Calculated properties

r2SCAN+U gives monoclinic CuLaMn2O9Sr3 [Cm] (remark: the magnetic order is undecided) a largest atomic moment of 3.07 μB, a magnetisation of 0.42 T, a size of the spin polarisation at Fermi level of 36 % and a lead of parallel spins over the best other order of 0.0 meV per magnetic atom.
r2SCAN+U gives monoclinic Ag2As2FeMn3Ni3O24P4Pd [C2] a volume of 12 Å³ per atom.
the Bethe-Salpeter equation for an X-ray absorption spectrum (on r2SCAN's bands) predicts that OF2 [Aea2] has a cross-section at the first peak of the O K edge by the Bethe-Salpeter equation of 10.43 Mb.
r2SCAN+U predicts that orthorhombic O5VW [Pnma] has a formation energy of -2.2 eV per atom.
Boltzmann equation in PET-MAD, on a structure that the potential relaxed and DFT didn't predicts that triclinic AlFeGaOs2Si3 [P-1] (temperature: 300) has a mean lattice thermal conductivity at 300 K by the Boltzmann equation in a learned potential of 5.44 W/(m K), a lattice thermal conductivity in its best direction at 300 K by the Boltzmann equation in a learned potential of 5.90 W/(m K), a lattice thermal conductivity in its worst direction at 300 K by the Boltzmann equation in a learned potential of 4.68 W/(m K), a ratio of the best direction's lattice thermal conductivity to the worst's at 300 K by the Boltzmann equation in a learned potential of 1.26, a mean lattice thermal conductivity with one isotope of each element at 300 K by the Boltzmann equation in a learned potential of 5.49 W/(m K) and a mean width of the phonons, as a share of their frequency, at 300 K by the Boltzmann equation in a learned potential of 1.13 %.
r²SCAN gives WO3 [P6] (temperature: 300) a lattice thermal conductivity in its best direction at 300 K by the Boltzmann equation in r2SCAN of 9.10 W/(m K), a mean lattice thermal conductivity with one isotope of each element at 300 K by the Boltzmann equation in r2SCAN of 4.93 W/(m K), a share of the heat-carrying phonons' scattering that is by four-phonon collisions at 300 K by the Boltzmann equation in r2SCAN of 6.3 %, a free path beyond which half of the heat is carried at 300 K by the Boltzmann equation in r2SCAN of 20.7 nm, a lattice thermal conductivity along a at 300 K by the Boltzmann equation in r2SCAN of 2.72 W/(m K) and a lattice thermal conductivity along b at 300 K by the Boltzmann equation in r2SCAN of 2.72 W/(m K).
r²SCAN gives CsZn2As2 [I4/mmm] a phonon-limited resistivity at 300 K along the best direction of 21.80 μΩ cm, a ratio of the highest to the lowest resistivity by direction of 17.34, a phonon-limited resistivity at 77 K by Ziman's formula in r2SCAN of 6.28 μΩ cm, a rise of the phonon-limited resistivity with temperature at 300 K in r2SCAN of 0.348 % per K, a Drude lifetime of the electrons at 300 K in r2SCAN of 12.2 fs and a plasma energy in r2SCAN of 3.55 eV.
Experiment gives Ti3N4 (I-43d) a bulk modulus of 290 GPa (X-ray P-V equation of state in a diamond anvil cell). r²SCAN gives Th3P4-type titanium(IV) nitride [I-43d] a bulk modulus of 149 GPa.